Calculated properties

| Crystal | Space group | Case | Method | Result | observed |
|---|---|---|---|---|---|
| BaSrZnP2 | #36 | - | hybrid DFT (HSE06) | calculated direct band gap 1.478 eV | - |
| CuPt-ordered InGaP2 | R3m | - | DD-RSH-CAM | calculated direct band gap 1.458 eV | band gap 1.85 eV (CuPt-ordered, 298 K, ordered alloy, smallest gap observed) |
| Nowotny–Juza LiZnAs | - | ε = +2% along [110], all other strain components zero | DFT (PBEsol) | calculated direct band gap 0.545 eV | unstrained LiZnAs (F-43m): band gap 1.51 eV |
| B3NP2 | #44 | +3.6% [001] uniaxial strain | mBJ | calculated direct band gap 2.003 eV | - |
| AgInTe2 | #121 | biaxial ε_∥ = -0.5%, (110) plane | hybrid DFT (HSE06) | calculated direct band gap 1.733 eV | unstrained AgInTe2 (I-42d): smallest direct gap 1.12 eV (300 K, absorption) |
| BaCu2O2 | #141 | sheared by +3% between the [100] and [001] axes | sX-LDA | calculated direct band gap 2.983 eV | - |
| NaSrIrH6 | P3m1 | - | r2SCAN+rVV10 | calculated direct band gap 3.002 eV | - |
| AgNO3 | #167 | sheared by +3% between the [0001] and [11-20] axes | r2SCAN+D4 | calculated direct band gap 2.158 eV | - |
| Mg2TiO4 | P-3m1 | - | r2SCAN+D3(BJ)-ATM | calculated direct band gap 5.000 eV | - |
| Ba3SrO4 | #221 | sheared by +3% between the [110] and [001] axes | r2SCAN+SOC | calculated direct band gap 2.405 eV | - |
| Cd6ZrO8 | #225 | - | RS-DDH | calculated direct band gap 1.888 eV | - |
| ScInN2 | #141 | at a pressure of 10 GPa | BLYP | calculated direct band gap 1.959 eV | - |
| RbNaZn2As2 | P-3m1 | on the lattice of RbNaZn2P2 | SCAN | calculated direct band gap 0.860 eV | - |
| ZrSn3SSe7 | P3m1 | - | HISS | calculated direct band gap 1.835 eV | - |
| K2NaLiZn2Se4 | #21 | in the K2NaLiZn2Te4 lattice | WC | calculated direct band gap 1.338 eV | - |
| trigonal Se | - | biaxial ε_∥ = -1.5%, (10-10) plane | DFT-LDA | calculated direct band gap 1.605 eV | unstrained Se (P3221): smallest direct gap 1.95 eV (at an unstated temperature) |
| CdInAlTe4 | #82 | - | hybrid DFT (HSE06) | calculated direct band gap 1.968 eV | - |
| Cu2Al2SeS3 | C2 | +2% uniaxial strain along [010] | B3PW91 | calculated direct band gap 3.123 eV; strain energy E_s 1.439 meV atom⁻¹; uniaxial stress σ (positive in tension) 1.235 GPa | - |
| ScAl4N5 | I-4m2 | -2.25% uniaxial strain along [100] | LDA (VWN) | calculated direct band gap 2.406 eV | Sc0.20Al0.80N (wurtzite, P63mc): band gap 5.4 eV (film, optical absorption) |
| BeO | #176 | at a pressure of 4.5 GPa | DFT-LDA | calculated direct band gap 6.554 eV | BeO (wurtzite, P63mc) at ambient pressure: band gap 10.6 eV |
| ScLiSe2 | #164 | - | rSCAN | calculated direct band gap 2.257 eV | - |
| 2H-WS2 | P63/mmc | +1.12% shear strain between [11-20] and [0001] | HSE06+D3 | calculated direct band gap 2.325 eV; strain energy E_s 0.078 meV atom⁻¹; τ 0.131 GPa | unstrained WS2 (P63/mmc): smallest direct gap 1.97 eV (spectroscopic ellipsometry) |
| InGa2AlAs4 | #25 | biaxial ε_∥ = -1.6%, (001) plane | DFT-LDA | calculated direct band gap 0.263 eV | - |
| SrBaTi2N4 | P4mm | - | DD-RSH-CAM | calculated direct band gap 2.198 eV | - |
| Mg2HgZnTe4 | #25 | in the Cd2HgZnTe4 lattice | hybrid DFT (HSE06) | calculated direct band gap 1.720 eV | - |
| Ag3AlIn2Te6 | #5 | - | hybrid DFT (HSE06) | calculated direct band gap 0.883 eV; m_h* (harmonic average over directions) 0.223 m₀ | - |
| TeS2 | #166 | - | MS2 | calculated direct band gap 0.764 eV | - |
| Ta2O5 | #65 | sheared by +3% between the [001] and [100] axes | hybrid DFT (HSE06) | calculated direct band gap 4.262 eV | unstrained Ta2O5 (Amm2): band gap 4.0 eV (powder, diffuse reflectance) |
| ZnWN2 | #194 | biaxial ε_∥ = -0.75%, (10-10) plane | SCAN | calculated direct band gap 1.795 eV | - |
| zinc-blende ZnO | - | +4.5% [001] uniaxial strain | DFT-LDA | calculated direct band gap 0.564 eV | unstrained ZnO (zinc blende, F-43m): band gap 3.27 eV |
| Ga5PAs3Sb | R3m | +0.75% uniaxial strain along [11-20] | HISS | calculated direct band gap 0.887 eV; strain energy E_s 0.597 meV atom⁻¹; uniaxial stress σ (positive in tension) 1.054 GPa | - |
| CsIBr6 | R-3m | - | HISS+SOC | calculated direct band gap 1.614 eV | - |